Computed values

At the DFT (r2SCAN) level, cubic Cu6MnTaSe8 (space group F-43m, cubic) shows a formation energy of -0.5 eV/atom. According to r2SCAN+rVV10 with independent particles and r2SCAN+rVV10's gap, where absorption reaches 1 per μm, rhombohedral cadmium carbodiimide (CdCN2) (space group R-3m, rhombohedral) (gap: own, wavelength: 589, thickness: 500) (remark: 1.26 eV above the gap) has a photon energy at which the absorption coefficient reaches 1 μm⁻¹ of 4.01 eV. According to DFT (r2SCAN), crednerite (CuMnO2) has a magnetic moment per atom of 0.0 Bohr magnetons per atom. Experimentally, LiNbO2 (P63/mmc) has a volume of 9.66 Å³/atom (diffraction). At the r2SCAN+rVV10 level, hexagonal lithium niobite (LiNbO2) (space group P63/mmc, hexagonal) shows a cell volume per atom of 9 A^3/atom. At the linear response in r2SCAN level, La5Zn2O2 (space group Ima2) shows an electron-phonon coupling parameter λ_el-ph of 0.517. As measured, LiNbO3 (R3c) has a size of the birefringence of 0.09 (single crystal, at 589 nm) and a refractive index of 2.2 (at 1060 nm, 298 K). According to r2SCANh, of the electrons alone, at long wavelengths, ilmenite-type LiNbO3 (space group R-3) has an optical anisotropy Δn of 0.361 and a refraction index of 1.997. At the r2SCAN+rVV10 level, rhombohedral HfTiC2 (space group R-3m, rhombohedral) shows a bulk modulus B of 254 GPa. At the DFT (r2SCAN) level, rhombohedral CaHf3N4 (space group R-3m, rhombohedral) shows a cell volume per atom of 12 A^3/atom. At the r2SCAN+U level, monoclinic Na2FeAlSi4O12 (space group C2, monoclinic) shows a formation energy of -2.9 eV/atom. According to DFT (r2SCAN), LaRh2B2C (space group I4/mmm) has a magnetic moment per atom of 0.0 Bohr magnetons per atom. At the DFT (r2SCAN) level, trigonal YZrNi2P2 (space group P-3m1, trigonal) (spin-orbit: if heavy) shows a minimum over directions of the phonon-limited resistivity ρ at 300 K (r2SCAN, with SOC correction if any) of 21.08 μΩ·cm, a r2SCAN electrical resistivity anisotropy ratio (max/min, including any SOC correction) of 2.01, a phonon-limited resistivity at 77 K from the Ziman formula (r2SCAN, including any spin-orbit correction) of 3.17 μΩ·cm, a d ln ρ_e-ph/dT at T = 300 K (r2SCAN, SOC-corrected where applicable) of 0.376 % per K, a τ_Drude (300 K, r2SCAN, SOC-corrected where applicable) of 12.7 fs and a r²SCAN intraband plasma frequency with spin-orbit coupling correction, if any of 3.89 eV. According to r2SCAN+rVV10, rhombohedral Fe7Al3 (space group R-3m, rhombohedral) has a cell volume per atom of 12 A^3/atom. Measurements on Fe2SiO4 (Fd-3m) find a bulk modulus of 193 GPa (γ, spinel, adiabatic, ultrasonic). At the r2SCAN+U, Reuss's bound at 300 K level, gamma-iron(II) orthosilicate (space group Fd-3m, cubic) shows a Reuss bound on the bulk modulus at T = 300 K calculated with r²SCAN+U of 192.5 GPa. According to AMSET without the carriers' screening of phonons (r2SCAN's bands fitted to HSE06's, with spin-orbit coupling), NaCl-type cadmium(II) sulfide (temperature: 600, bands: hse06, carriers: holes, doping: 21) has a p-type carrier mobility at 600 K computed with AMSET of 13 cm²/(V s), an AMSET hole mobility along the second-best axis at 600 K of 13 cm²/(V s), a relative contribution of polar optical phonons to hole scattering in the pure crystal at 600 K of 91 %, an intrinsic hole–polar-phonon scattering rate at 600 K of 252.6 per ps, a μ_h (AMSET, p = 10²¹ cm⁻³, T = 600 K) of 11 cm²/(V s) and a hole conductivity σ_h at 600 K (n_h = 10²¹/cm³, AMSET) of 1772 S/cm. According to DFT (r2SCAN), orthorhombic Sc2BiTe (space group Pbcm, orthorhombic) has a formation energy of -1.1 eV/atom. At the DFT (r2SCAN) level, alpha-rubidium azide(112) surface (space group I4/mcm, tetragonal) shows a surface energy of 0.2 J/m². According to DFT (r2SCAN), orthorhombic V2WCr (space group Immm, orthorhombic) has a cell volume per atom of 13 A^3/atom. According to DFT (r2SCAN), spinel mercury chromite (remark: without scattering by spins) has a lattice thermal conductivity κ_a at 300 K from r2SCAN BTE calculations of 9.95 W/(m K), a b-axis lattice thermal conductivity at 300 K from the Boltzmann transport equation with r2SCAN of 9.95 W/(m K), a c-axis lattice thermal conductivity at 300 K from the Boltzmann transport equation with r2SCAN of 9.95 W/(m K), an isotope-pure κ_ph at T = 300 K, averaged over directions (BTE, r2SCAN) of 10.14 W/(m K) and a r2SCAN Boltzmann-transport lattice thermal conductivity κ_l along the best-conducting direction at 300 K of 9.95 W/(m K). At the hybrid DFT (HSE06) level, monoclinic ScV3O9 (space group P21/m, monoclinic) (temperature: 300) shows a lattice thermal conductivity along the most conductive direction at 300 K from the Boltzmann transport equation with HSE06 of 4.18 W/(m K), a HSE06-BTE average κ_lat at 300 K with no isotope scattering of 3.54 W/(m K), a HSE06-BTE ratio of four-phonon to total scattering for heat-conducting modes at T = 300 K of 11.4 %, a HSE06 BTE mean free path Λ_50 at 50% thermal conductivity accumulation at 300 K of 14.7 nm, a 300 K lattice thermal conductivity (LTC) along a from the Peierls–Boltzmann equation using HSE06 of 2.91 W/(m K) and a lattice thermal conductivity along the b axis at 300 K from the Boltzmann transport equation with HSE06 of 4.18 W/(m K). At the DFT-PBEsol level, MgZnTe2 (space group P-4m2) (temperature: 300) shows a c-axis lattice thermal conductivity at 300 K (BTE, PBEsol) of 8.30 W/(m K). At the DFT (r2SCAN) level, cubic Sm4IrTl (space group F-43m, cubic) shows a bulk resistivity at room temperature of 233 μΩ·cm. At the DFT (r2SCAN) level, tetragonal ScGeO(102) surface (space group P4/nmm, tetragonal) shows an electron work function of 3.9 eV. At the DFT (r2SCAN) level, V4Ga3 (space group I4/mmm) shows a largest atomic magnetic moment of 1.64 Bohr magnetons, a μ_0M_s of 0.00 T, an absolute value of the spin polarization at E_F of 0.00 % and an energy by which FM order is favored over the best competing order of -41 meV per magnetic atom. At the r2SCAN+rVV10 level, orthorhombic CsAg2NbSe4 (space group Ama2, orthorhombic) shows a formation energy of -0.8 eV/atom.